At the evGW0 level, KBaB5O9 in P21/c (on the r2SCAN structure) shows a computed band gap of 8.6 eV.

Experimentally, AgBiP2Se6 (R-3) has a band gap of 1.4 eV (powder, 295 K, diffuse reflectance). According to HSEsol, AgBiP2Se6 in R-3 has a computed band gap of 2.1 eV.

Experimentally, TlCl (Pm-3m) has a band gap of 3.2 eV (single crystal, luminescence excitation spectra). According to G0W0 from PBE, TlCl in Pm-3m (on the r2SCAN+rVV10 structure) has a computed band gap of 3.3 eV.

At the PBEsol with its own U and V level, Mn3Ta2O8 in I41/a (on the r2SCAN+U structure) shows a computed band gap of 3.5 eV.

According to HSEsol, CsH2PO4 in P21/m has a computed band gap of 7.1 eV.

In experiments on Cs3Cu2I5 (Pnma), the optical gap is 4.25 eV (as the lowest-energy peak, at 10 K, by photoluminescence excitation spectroscopy, on a single crystal). According to GLLB-SC, Cs3Cu2I5 in Pnma (on the r2SCAN+rVV10 structure) has a computed band gap of 4.8 eV.

In experiments on SrS (Fm-3m), the band gap is 4.3 eV (rock salt, indirect). At the B3LYP level, rock salt SrS shows a computed band gap of 4.0 eV.

Experiment gives Mg2Ge (Fm-3m) a band gap of 0.57 eV (CaF2 type, indirect, optical). According to G0W0 from HSE06, antifluorite Mg2Ge in Fm-3m (on the r2SCAN structure) has a computed band gap of 0.8 eV.

According to r2SCAN+U, MnNb2O6 in Pbcn has a computed band gap of 2.7 eV.

When Tm2ZnS4 (Pnma) is measured, the band gap is 3.6 eV (olivine type). At the TASK level, Tm2ZnS4 in Pnma (on the r2SCAN structure) (remark: 4f levels left out) shows a computed band gap of 3.7 eV.

Experiment gives Ru2Ge3 (P-4c2) a band gap of 0.34 eV (tetragonal high-temperature phase, high-temperature phase, gap derived from resistivity, resistivity vs temperature). According to B3LYP, high-temperature Ru2Ge3 (on the r2SCAN structure) has a computed band gap of 1.2 eV.

According to r2SCAN0, CsNbB2O6 in Pmn21 (on the r2SCAN structure) has a computed band gap of 5.9 eV.

Experiment gives PbTe (Fm-3m) a band gap of 0.19 eV (rock salt, 4 K, earlier experiment). At the G0W0 from HSE06 level, rock-salt PbTe in Fm-3m (on the r2SCAN+rVV10 structure) shows a computed band gap of 1.3 eV.

According to AM05, monazite CePO4 has a computed band gap of 0.0 eV.

When Bi4GeTe7 (P-3m1) is measured, the band gap is 0.21 eV (powder, temperature dependence of resistivity in the intrinsic region). According to LDA, Bi4GeTe7 in P-3m1 has a computed band gap of 0.3 eV.

In the lab, Pd3P2S8 (P-3m1) shows a band gap of 2.0 eV (trigonal layered kagome, single crystal, optical transmittance). According to PBEsol with ACBN0's U's, Pd3P2S8 in P-3m1 (on the r2SCAN+rVV10 structure) has a computed band gap of 1.7 eV.